Ca2SnP2 (Cmc21) was studied in GGA-PBEsol, where its heat of formation equals -0.83 eV per atom.

Within TM, ZrRuPdGa (No. 119) is found to have a volume per atom of 15.7 Å3/atom.

Ag2VPO6 (No. 12) ((010)-plane biaxial strain: +2%, cell clamped out of plane) was studied in GGA-PBEsol, where its mean high-frequency relative permittivity equals 5.123 and its static refractive index n(0) averaged over directions equals 2.264.

YAgZnAl2 (No. 107) (at the lattice parameters of YCuZnAl2) was studied in HSE, where its density of states N(E) averaged over approximately E_F ± 0.2 eV equals 0.313 states/eV per atom.

Within AM05, YCuAg3Zn2 (No. 42) (remark: doubtful: it includes the strain energy of another functional's geometry) is found to have a heat of formation of -0.19 eV per atom.

Sc3Tl2InS6 (No. 12) was studied in r²SCAN, where its directional harmonic mean hole mass ⟨1/m_h*⟩⁻¹ equals 0.323 m₀.

Within GGA-PBEsol, Ru2AlGe (No. 123) is found to have a volume per atom of 13.2 Å3/atom.

Within HSE, CoCu2In2 (P3m1) (at 16 GPa) (remark: doubtful) is found to have a volume per atom of 14.9 Å3/atom.

K2ThCu2S4 (No. 12) was studied in HISS, where its theoretical minimum direct band gap equals 2.386 eV. When it is measured, the band gap is 2.17 eV (optical measurement).

Within HSE, Co2HfGa (No. 123) (remark: doubtful: the cell and its end members may not have kept one structure) is found to have a mixing energy relative to CoGa and CoHf in the Pm-3m structure of 188.2 meV/atom.

Within HSE, AgAlTe2 (P-4m2) is found to have an elastic Debye temperature θ_D of 194.4 K.

AuIrS2 (R-3m) was studied in r2SCAN0, where its theoretical VBM–CBM gap equals 2.99 eV.

Sn3Si7 (No. 119) (P = 1.5 GPa) was studied in r²SCAN, where its cell length a equals 4.034 Å, its unit-cell parameter c equals 28.96 Å, its crystallographic density D_x equals 3.895 g/cm3, its mean distance to the closest neighbouring atom equals 2.455 Å, its shortest Sn–neighbor distance in the first coordination shell equals 2.546 Å and its maximum distance from Sn to its first-shell neighbors equals 2.724 Å.

ZrMn2 (No. 139) was studied in r²SCAN, where its volume per atom equals 14.2 Å3/atom.

Within r2SCAN+D3(BJ)-ATM, CaCuF6 (No. 148) ((0001)-plane biaxial strain: +1.6%, cell clamped out of plane) is found to have a total magnetic moment per atom of 0.12 Bohr magnetons per atom.

Within AM05, La2YSc (No. 47) (remark: doubtful: it relaxed to a cell whose proportions differ from the given one's by over 8%) is found to have a heat of formation of 0.04 eV per atom.